Simulation summary

formula  symmetry  method  remark  highest zone-center phonon [cm⁻¹]  expt.
delta-HAlO$_2$  #31  DFT-PBEsol  without LO-TO splitting  1977  HAlO2 (boehmite, orthorhombic, Cmc21): highest zone-centre phonon = 3290 cm⁻¹ (powder, 300 K, FTIR)
MoSeO$_4$  #65  PET-OMat-S (machine-learned potential)  not the ground state; without LO-TO splitting  643  -